DFT results

Compound, Symmetry, System, Theory, Result, lab value
Ag2PdF3Br, Amm2, -, DFT (PBEsol), average electron effective mass 0.80 m₀, -
AuZn3, Pmm2, -, PET-OMAD-S (machine-learned potential), volume per atom 14.6 Å^3/atom, AuZn3 (Pm-3n): volume 15.43 Å³/atom (diffraction)
Ru3Ga, Pm-3m, on the lattice of Fe3Ga, HSE06 hybrid DFT, mean density of states in a window of roughly ±0.2 eV centred on EF 0.589 states/eV per atom; average Fermi velocity 6.468 10⁵ m/s, -
NbWMoSe6, Cm, at 3 GPa, mBEEF, mean density of states in a window of roughly ±0.2 eV centred on EF 0.390 states/eV per atom, -